Simulation summary

compound, space group, functional, result, observed
L10 PtCo, "P4/mmm, #123", GGA-PBE, cell volume per atom 13 Å³/atom, volume 13.34 Å³/atom (diffraction)
CuAgZr4, "C2/m, #12", DFT-LDA, density of electronic states g(E) within roughly 0.2 eV on either side of the Fermi level 0.689 states/eV per atom, -